{"compound": "tetragonal SnIn3", "space_group": "I4/mmm", "method": "PET-OMat-S (machine-learned potential)", "elastic tensor component C44 [GPa]": 9.89, "ν (Hill average)": 0.438}
{"compound": "4H-zinc sulfide", "system": "input structure in space group P63mc", "method": "MACE-MPA-0 (machine-learned potential)", "energy per atom referenced to form 1 in space group R3m [meV/atom]": 1.02}
{"compound": "trigonal SnZrSe4", "space_group": "P3m1", "system": "at 1.5 gigapascals", "method": "PBE+D3(BJ)", "atomic volume [Å³ per atom]": 24.1}
{"compound": "monoclinic AlIn3N4", "space_group": "Pm", "method": "GLLB-SC", "conduction-band effective mass [mₑ]": 0.11}
{"compound": "B2 rubidium fluoride", "method": "HSE06@PBE", "calculated lowest direct bandgap [eV]": 8.000, "measured": "RbF (Fm-3m): band gap 10.4 eV"}
{"compound": "rhombohedral Al3Pt", "space_group": "R-3m", "method": "LDA (VWN)", "DOS near E_F (about ±0.2 eV) [states/eV per atom]": 0.299, "Fermi velocity averaged over the Fermi surface [10⁵ m/s]": 7.012}
{"compound": "cubic AgSe3", "space_group": "Im-3m", "method": "DFT-PBE", "remark": "doubtful", "DOS near E_F (about ±0.2 eV) [states/eV per atom]": 0.469, "Fermi velocity averaged over the Fermi surface [10⁵ m/s]": 7.386}
{"compound": "trigonal CdMg", "space_group": "P3m1", "system": "+1.5% biaxial strain parallel to (0001)", "method": "CHGNet 0.3.0 (machine-learned potential)", "atomic volume [Å³ per atom]": 22.6, "measured": "unstrained CdMg (Pmma): volume 21.31 Å³/atom (diffraction)"}
{"compound": "monoclinic MoV2HfN4", "space_group": "P2/m", "system": "-0.8% biaxial strain parallel to (001)", "method": "DFT-PBE", "atomic volume [Å³ per atom]": 9.8}
{"compound": "hexagonal ReSTe", "space_group": "P-6m2", "system": "at 2 gigapascals", "method": "PBE+D3(BJ)", "relative change in volume ΔV/V_0 [%]": -3.592}
{"compound": "tetragonal Cd2SeTe", "space_group": "P-4m2", "system": "+1% biaxial strain parallel to (001)", "method": "DFT-PBEsol", "remark": "without LO-TO splitting", "highest Γ-point phonon frequency [cm^-1]": 168}
{"compound": "orthorhombic NiAg2GeO4", "space_group": "Pmm2", "system": "-1% biaxial strain parallel to (001)", "method": "PET-OMat-S (machine-learned potential)", "remark": "doubtful: it relaxed to a cell whose proportions differ from the given one's by over 8%", "strain-induced change in total energy [meV/atom]": 1.677, "average in-plane stress (σ_xx + σ_yy)/2 (tensile > 0) [GPa]": -2.263}